Formula; Space group; System; Functional; Result; observed
Al2PSb; No. 115; uniaxially strained by +1% along [100]; PBE+D3(BJ); volume 24.4 Å³ per atom; -
HfTiB2; No. 123; -; GGA-PBEsol; volume 12.6 Å³ per atom; -
dicalcium germanide (Ca2Ge); No. 225; -; GGA-PBEsol; "lattice constant a 7.117 Å; density 2.815 g/cm³; mean distance to the nearest neighbour 3.082 Å; mean distance from Ca to its 4 nearest neighbours 3.082 Å"; -
ZB gallium monoarsenide; -; -; GGA-PBEsol; "Poisson's ratio (Hill average) 0.243; Vickers hardness (empirical estimate) 6.502 GPa; longitudinal speed of sound in a polycrystal 4.891 km/s; transverse speed of sound in a polycrystal 2.851 km/s; elastic Debye temperature 332.7 K"; Poisson's ratio = 0.24, Knoop hardness = 750 kgf/mm² (50 g load), longitudinal speed of sound = 5.15 km/s, transverse speed of sound = 3.35 km/s (300 K), Debye temperature = 344 K (0 K)
hcp elemental ruthenium; No. 194; at a pressure of 6 GPa; GGA-PBEsol; elastic Debye temperature 589.6 K; Ru (A3, P63/mmc) at ambient pressure: Debye temperature = 580 K
alpha-molybdenum diboride; No. 191; -; GGA-PBEsol; volume 8.6 Å³ per atom; volume = 8.36 Å³/atom (diffraction)
TiTaW2; No. 35; -; GGA-PBE; "density of states within about 0.2 eV of the Fermi level 1.107 states/eV per atom; mean Fermi velocity 3.689 10⁵ m/s"; -
MgCdS2; No. 156; -; RPBE; volume 25.6 Å³ per atom; -
CsCl-type HfOs; -; -; GGA-PBEsol; "electron-phonon coupling constant λ 0.087; electrons' mean free path at 300 K 69.78 nm"; -
Ca2N; R-3m; +1.5% biaxial strain in the (0001) plane; revPBE; volume 24.9 Å³ per atom; unstrained Ca2N (R-3m): volume = 24.02 Å³/atom (298 K, diffraction)
TiMoN; No. 156; -; GGA-PBEsol; resistivity at 300 K 15.9 μΩ cm; -
HfTi2C3; No. 139; -; GGA-PBEsol; formation energy -0.90 eV per atom; -